PbCaSr in Pnma, +3.6% [010]/[001] shear strain by HSE → calculated smallest valence-to-conduction band gap at the same k-point 0.669 eV
4H-SiC, +3% [11̄00]/[112̄0] shear strain by GFN1-xTB (tight binding) → calculated smallest valence-to-conduction band gap at the same k-point 3.056 eV; vs experiment: unstrained SiC (cubic, F-43m): smallest direct gap = 6.0 eV (300 K)
Cd₂AgCu₃Si₂Se₄Te₄ in C2 by HSE → calculated smallest valence-to-conduction band gap at the same k-point 1.078 eV
CaLaAgS2Se in Cmcm, on the lattice of PbLaAgS2Se by r²SCAN → calculated smallest valence-to-conduction band gap at the same k-point 2.180 eV
ε-InSe by evGW0@r2SCAN → calculated smallest valence-to-conduction band gap at the same k-point 1.464 eV; vs experiment: band gap = 1.31 eV (4 K, near-band-edge photoluminescence peak)
SrO2 in Pnma by TPSSh → calculated smallest valence-to-conduction band gap at the same k-point 4.428 eV, optical transition energy (median) 11.28 eV
Mg3Sn2ZnO6 in P4mm, at 1.5 GPa by r2SCAN+D3(BJ) → calculated smallest valence-to-conduction band gap at the same k-point 2.088 eV
Cd3Zn2Se3Te2 in Cm, -0.75% uniaxial strain along [100] by GW (G0W0 from PBEsol) → calculated smallest valence-to-conduction band gap at the same k-point 1.165 eV
γ-SeO2 in Pmc21, -2% biaxial strain in the (001) plane by HSE06+D3(BJ) → calculated smallest valence-to-conduction band gap at the same k-point 5.480 eV
Mg₃Sb₂O₈ in Cmce by r²SCAN → calculated smallest valence-to-conduction band gap at the same k-point 2.348 eV
Pb₅SrTe₆ in C2/m by HSE → calculated smallest valence-to-conduction band gap at the same k-point 1.554 eV, reciprocal of the direction-averaged inverse hole effective mass 0.213 m₀
Cu₂MgSiSSe₃ in Cm, (001) biaxial strain, ε = +1.6% by HSE → calculated smallest valence-to-conduction band gap at the same k-point 2.151 eV, reciprocal of the direction-averaged inverse hole effective mass 0.505 m₀, ΔE vs. the undeformed cell 2.682 meV atom⁻¹, average in-plane normal stress (+ tensile, − compressive) 1.237 GPa
CF₃I in Cmce, at 0.5 GPa by LDA → calculated smallest valence-to-conduction band gap at the same k-point 3.387 eV
Ga₆S₂OSe₆ in Imm2, in the unit cell of Al₆S₂OSe₆ by HSE → calculated smallest valence-to-conduction band gap at the same k-point 2.762 eV
MoS₂ in P6̄m2, at 2 GPa by GW (G0W0 from PBEsol) → calculated smallest valence-to-conduction band gap at the same k-point 2.136 eV, optical transition energy (median) 4.651 eV
ScBiCu₂Se₄ in I4̄2m by WC → calculated smallest valence-to-conduction band gap at the same k-point 1.169 eV
Hf₃Y₄Ge₃O₁₈ in Cm by r2SCAN+rVV10 → calculated smallest valence-to-conduction band gap at the same k-point 4.465 eV
Sn₃Sr₈GeP₈ in P1 by r2SCANh → calculated smallest valence-to-conduction band gap at the same k-point 1.265 eV
CuSrSeF in P4/nmm, in the unit cell of SrCuSF by HSE → calculated smallest valence-to-conduction band gap at the same k-point 3.086 eV; vs experiment: CuSrSeF (P4/nmm): optical gap = 2.8 eV (at an unstated temperature, by optical transmission, on a film)
NbLa₂LiO₆ in P2₁/c, +0.5% uniaxial deformation along [001] by OFR2 → calculated smallest valence-to-conduction band gap at the same k-point 3.650 eV
C₂₄H₁₂Cl₆ in P1̄ by DD-RSH-CAM → calculated smallest valence-to-conduction band gap at the same k-point 3.164 eV
Na3TaSe4 in I-42m, on the lattice of Na3TaS4 by SCAN0 → calculated smallest valence-to-conduction band gap at the same k-point 4.450 eV
Sn₈GeSi₇ in P4̄ by HSE → calculated smallest valence-to-conduction band gap at the same k-point 0.743 eV
Cd₃ZnSeTe₃ in R3m by GGA-PBEsol (remark: doubtful: the gap is so narrow that the bands may be crossed or inverted) → calculated smallest valence-to-conduction band gap at the same k-point 0.142 eV
cinnabar-type HgSe in P3221 by DD-r2SCANH → calculated smallest valence-to-conduction band gap at the same k-point 1.493 eV, optical transition energy (median) 4.218 eV; vs experiment: HgSe (F-43m): band gap = 0.0 eV (zero-gap material)
Be₄CdS₃Te₂ in Imm2, +1.12% [001]/[100] shear strain by r²SCAN → calculated smallest valence-to-conduction band gap at the same k-point 1.746 eV
ZnK₂Rb₂P₂ in R3̄m, +2.4% uniaxial deformation along [11̄00] by LDA → calculated smallest valence-to-conduction band gap at the same k-point 1.022 eV
Cd3MgZn2Se5Te in Cm by HSE → calculated smallest valence-to-conduction band gap at the same k-point 1.863 eV
TiCa₂O₃F₂ in P4/nmm, in the unit cell of Sr₂TiO₃F₂ by r²SCAN → calculated smallest valence-to-conduction band gap at the same k-point 3.362 eV
Rb₃SiH₇ in P4/mbm, in the unit cell of K₃SiH₇ by HSE06@PBE → calculated smallest valence-to-conduction band gap at the same k-point 3.905 eV
Ge₇Si in Cm, +0.75% uniaxial deformation along [100] by LDA → calculated smallest valence-to-conduction band gap at the same k-point 0.183 eV
PbSnLa₄O₁₀ in P2/m, +1.5% uniaxial deformation along [010] by HSE → calculated smallest valence-to-conduction band gap at the same k-point 2.745 eV, reciprocal of the direction-averaged inverse hole effective mass 1.758 m₀, ΔE vs. the undeformed cell 2.268 meV atom⁻¹, uniaxial stress σ (positive in tension) 3.509 GPa